Q: What does PET-OMat-S (machine-learned potential) give for IrCo in P6_3/mmc (remark: not the ground state)?
A: The volume is 13 Å³ per atom.

Task: estimate the GGA-PBE result for BaHfFe2Si2 in P4mm (+0.8% biaxial strain in the (100) plane).
Answer: volume 21 Å³ per atom

Task: estimate the GGA-PBE result for GaAlN2 in P3m1 (P3m1 order with 50% unlike pairs).
Answer: volume 11 Å³ per atom

Task: estimate the r²SCAN result for PtSn4 in Ccce (-2.4% biaxial strain in the (001) plane).
Answer: volume 23 Å³ per atom
Measurements on unstrained PtSn4 (Ccce) find a volume of 23.39 Å³/atom (diffraction).